Calculations on MgHg₅S₅Se (space group No. 8) with DFT-r2SCAN yield a maximum zone-centre phonon frequency ω_max of the modelled cell of 332.2 1/cm.
Calculations on AlGe3C3N (space group Pm) with DFT-HSE06 yield a heat of formation of 0.01 eV per atom.
Calculations on ordered Ta₁.₅Nb₀.₅Cr (space group No. 123) with DFT-r2SCAN yield a heat of formation of 0.09 eV per atom.
Calculations on HfPtS₄ (space group No. 164) (+1% biaxial strain in the (0001) plane) with HSE06+D3 yield a length of lattice vector a of 3.600 Å, a cell length c of 11.19 Å, a volumetric mass density of 6.638 g/cc, an average nearest-neighbor distance ⟨d_NN⟩ of 2.458 Å, a minimum first-shell coordination distance d_min of Pt of 2.387 Å and a largest Pt–ligand distance in the first coordination shell of 2.387 Å.
Calculations on CaRhN (space group No. 131) with AM05 yield a density of electronic states g(E) within roughly 0.4 eV on either side of the Fermi level of 0.449 states/eV per atom.
Calculations on VSb₄ (space group No. 15) with DFT-PBEsol yield a density of electronic states g(E) within roughly 0.2 eV on either side of the Fermi level of 0.546 states/eV per atom, a spin polarization around the Fermi energy of -11.57 % and a largest local spin magnetic moment μ_spin of 0.689 μB.
With PET-OMat-S (machine-learned potential), we obtain for Ba₂NiSeO₆ (space group No. 225) (remark: not the ground state) a longitudinal acoustic velocity (polycrystalline average) of 5.773 km/s, a transverse sound velocity v_t of the polycrystalline aggregate of 3.242 km/s and a Debye temperature from elastic constants of 455.8 K.
With DFT-r2SCAN, we obtain for NbPt₃ (space group No. 139) a basal-plane ρ_e-ph at 300 K of 17.18 μΩ-cm, a phonon resistivity ρ_ph parallel to c at T = 300 K of 15.00 μΩ-cm, an electron-phonon coupling strength λ of 0.316 and an electron mean free path at 300 K of 8.601 nm.
Calculations on Sc₃HfZr₂P₆ (space group No. 12) with PET-OMAD-S (machine-learned potential) yield a V/N of 17.8 A^3/atom.
Calculations on ordered Cs₀.₂Na₀.₈H (space group No. 12) with DFT-PBEsol yield an average electronic part of the relative permittivity of 3.251 and a directionally averaged long-wavelength refractive index of 1.803.
With DFT-HSE06, we obtain for MgYCu₂Ga₂ (space group No. 164) a density of electronic states g(E) within roughly 0.2 eV on either side of the Fermi level of 0.396 states/eV per atom.
With PET-OMat-S (machine-learned potential), we obtain for TaAuPtNi (space group No. 119) a heat of formation of -0.32 eV per atom.
Calculations on TiPtSi (space group No. 216) (-0.5% biaxial strain in the (001) plane) with DFT-r2SCAN yield a lowest Γ-point phonon frequency excluding acoustic modes (imaginary reported as negative) of 258.5 1/cm, a mean phonon thermal conductivity κ_ph at a temperature of 300 K of 30.23 W/(m·K), a κ_L (⊥ c, 300 K) of 30.28 W/(m·K), a lattice thermal conductivity κ_L along c at 300 K of 30.15 W/(m·K) and an average lattice thermal conductivity of the isotopically pure crystal at 300 K of 31.70 W/(m·K).
Calculations on Sn2Hg2STe2Se (space group Pm) with DFT-r2SCAN yield a theoretical energy band gap of 0.00 eV.
Calculations on cotunnite (PbCl2) (space group Pnma) with DFT (LDA) yield a V/N of 24.2 A^3/atom. Experiment gives PbCl2 (Pnma) a volume of 25.91 Å³/atom (diffraction).
With DFT-r2SCAN, we obtain for pyrite-type MgO₂ (-0.5% biaxial strain in the (001) plane) a lowest Γ-point phonon frequency excluding acoustic modes (imaginary reported as negative) of 225.8 1/cm, an average electronic part of the relative permittivity of 2.850 and a directionally averaged long-wavelength refractive index of 1.688.